DFT results

## MgHgZnSe$_3$ in Cm
r²SCAN+D3(BJ) results
calculated smallest direct gap: 1.277 eV

## V3Pt5 in Amm2
r²SCAN+D3(BJ) results
remark: doubtful: it includes the strain energy of another functional's geometry
energy of formation: -0.5 eV/atom

## zinc metagermanate in R32, at the lattice parameters of ZnSnO$_3$
r2SCAN meta-GGA results
calculated smallest direct gap: 1.662 eV

## VWN in Imma
optB88-vdW results
calculated band gap: 0.0 eV

## Y2PdAg in P4/mmm, +1% biaxial strain in the (110) plane
optPBE-vdW results
density of states within about 0.2 eV of the Fermi level: 0.802 states/eV per atom
energy relative to the unstrained cell: 1.505 meV/atom
mean in-plane stress, positive in tension: 1.099 GPa

## YIn2Ga2N5 in Imm2
r²SCAN+D3(BJ)-ATM+SOC results
remark: doubtful: it includes the strain energy of another functional's geometry
energy of formation: -0.6 eV/atom

## Nb$_2$CuCS$_2$ in P3m1, under biaxial strain of -0.5% in the (11$\bar{2}$0) plane
r2SCAN meta-GGA results
volume: 15 Å³/atom

## α′-Ag3In in Pm-3m
PBEsol+SOC results
volume: 18 Å³/atom
expt.: volume = 17.79 Å³/atom (diffraction)

## Ti$_2$ZnSn in P4/mmm
HSE06 hybrid DFT results
density of states within about 0.2 eV of the Fermi level: 0.466 states/eV per atom
mean Fermi velocity: 5.449 10⁵ m/s
shear modulus (Hill average): 75.15 GPa
Young's modulus (Hill average): 185.8 GPa
elastic constant C11: 186.6 GPa
elastic constant C12: 83.02 GPa

## rhombohedral tungsten(IV) sulfide, uniaxial strain ∥ [1$\bar{1}$00]: -1.6%
rVV10 results
energy relative to the unstrained cell: 3.223 meV/atom
uniaxial stress, positive in tension: -3.506 GPa

## Ru2Co2Ni in P2/m, -2% biaxial strain in the (001) plane
r2SCAN meta-GGA results
remark: without LO-TO splitting
top optical phonon: 281 cm-1

## Ti$_2$Cu$_3$Ag in P$\bar{6}$m2
MS1 results
volume: 14 Å³/atom

## Na$_2$ClBr in P$\bar{4}$m2
r2SCAN meta-GGA results
volume: 32 Å³/atom

## Ba3O2Te in P-3m1
rSCAN results
remark: doubtful: it includes the strain energy of another functional's geometry
energy of formation: -2.3 eV/atom

## enargite-type copper(I) tetrathiophosphate, (010) in-plane biaxial strain of -1.5%, no out-of-plane cell relaxation
HSE06 hybrid DFT results
calculated smallest direct gap: 2.511 eV

## Ca3N2 in P-3m1, -1.2% biaxial strain in the (10-10) plane
GW (G₀W₀@r²SCAN) results
calculated smallest direct gap: 2.993 eV
expt.: unstrained Ca3N2 (α, anti-bixbyite, Ia-3): band gap = 1.55 eV